First-principles data

When tetragonal Rb2VBr5 (space group I4mm, No. 107) (-2.4% axial strain along [001] at fixed cross-section) is calculated with r2SCAN, the total magnetic moment per atom is 0.25 μB per atom.

When triclinic MgCdCoAs2O8 (space group P1, No. 1) (-0.8% equibiaxial strain in (001)) is calculated with AM05, the total magnetic moment per atom is 0.23 μB per atom.

We ran r2SCAN on ZrFeOs2B2 (space group Cmmm) (spins parallel) and found that its total magnetic moment per atom is 0.40 μB per atom.

We ran r2SCAN on tetragonal CoCu5Ni2 (space group I4/mmm, No. 139) and found that its total magnetic moment per atom is 0.27 μB per atom.

When orthorhombic CrSn (space group P212121, No. 19) is calculated with TM, the total magnetic moment per atom is 0.00 μB per atom.

We ran PBEsol on monoclinic MgMn3SeSTe2 (space group Cm, No. 8) and found that its total magnetic moment per atom is 1.87 μB per atom.

When TiMoS2Te2 (space group P-6m2) (+2.25% biaxial strain in the (0001) plane) is calculated with LDA (remark: doubtful: the smearing may have much effect on the result), the total magnetic moment per atom is 0.00 μB per atom.

We ran HSE06 on Ti2VSn (space group P42/mmc) and found that its total magnetic moment per atom is 0.00 μB per atom.

We ran LDA on orthorhombic TiHf2TaO8 (space group C222, No. 21) (remark: not the ground state) and found that its total magnetic moment per atom is 0.06 μB per atom.

When Co7Ir (space group P4/mmm) is calculated with LDA, the total magnetic moment per atom is 1.51 μB per atom.

As measured, unstrained UBiTe (P4/nmm) has a saturation moment per atom of 0.7333 μB (single crystal, along c, 2 K, VSM magnetisation against field). We ran PBEsol on tetragonal UBiTe (space group P4/nmm, No. 129) (+3% equibiaxial strain in (001)) and found that its total magnetic moment per atom is 0.89 μB per atom.

When Mn3Al2B2 (space group Cmmm) (spins alternating (001) planes) is calculated with HSE06, the total magnetic moment per atom is 0.00 μB per atom.

When tetragonal MnCrAl6 (space group P4/mmm, No. 123) is calculated with optB88-vdW+SOC, the total magnetic moment per atom is 0.36 μB per atom.

When Cr3MnSe8 (space group R-3m) (-4.5% biaxial strain in the (0001) plane) is calculated with r²SCAN-L, the total magnetic moment per atom is 0.80 μB per atom.

We ran PBEsol on tetragonal H4Pb2CuO4I2 (space group P4mm, No. 99) and found that its total magnetic moment per atom is 0.08 μB per atom.

We ran PBEsol on tetragonal MgMnCu4Al2 (space group P4/mmm, No. 123) (remark: not the ground state) and found that its total magnetic moment per atom is 0.00 μB per atom.